First-principles data

[DFT-LDA] Mn2CoGa (space group F-43m), +2.4% isotropic strain within the (001) plane (remark: doubtful): volume = 11 Å³/atom
[MACE-MPA-0 (machine-learned potential)] ZrVNbN3 (space group P3m1): volume = 11 Å³/atom
[r2SCAN+SOC] Ti3WCu2 (space group P4/mmm): volume = 15 Å³/atom
[r²SCAN] Rh4SiP (space group R-3m): volume = 14 Å³/atom
[PET-OMAD-S (machine-learned potential)] Rh2CuAl3 (space group P4/mmm): volume = 13 Å³/atom
[PET-OMat-S (machine-learned potential)] SrSn2Sb2 (space group R-3m): volume = 39 Å³/atom
[GGA-PBEsol] SnGeO3 (space group R3m): volume = 11 Å³/atom
[HSE] Zr6CN5 (space group P-3m1): volume = 12 Å³/atom
[r²SCAN] Rh5Co (space group P4/mmm), under 3 GPa (remark: doubtful): volume = 13 Å³/atom
[r2SCAN+D3(BJ)] C3IN (space group P21/m): volume = 21 Å³/atom
[r²SCAN] Rb2KTlI4 (space group P2/m): volume = 47 Å³/atom
[HSE] wurtzite cadmium oxide (space group P63mc): volume = 16 Å³/atom; vs measured: CdO (Fm-3m): volume = 12.95 Å³/atom (diffraction)
[PET-MAD-S 1.6 (machine-learned potential)] GaAl2BN4 (space group I-42m), at 3 GPa: volume = 9 Å³/atom
[GGA-PBEsol] Li2HgCl4 (space group I-42m), under 0.5 GPa: volume = 23 Å³/atom
[vdW-DF3-opt1] Ti5WZn2 (space group I4/mmm): volume = 15 Å³/atom
[DFT-LDA] ScRhFeCd (space group F-43m): volume = 15 Å³/atom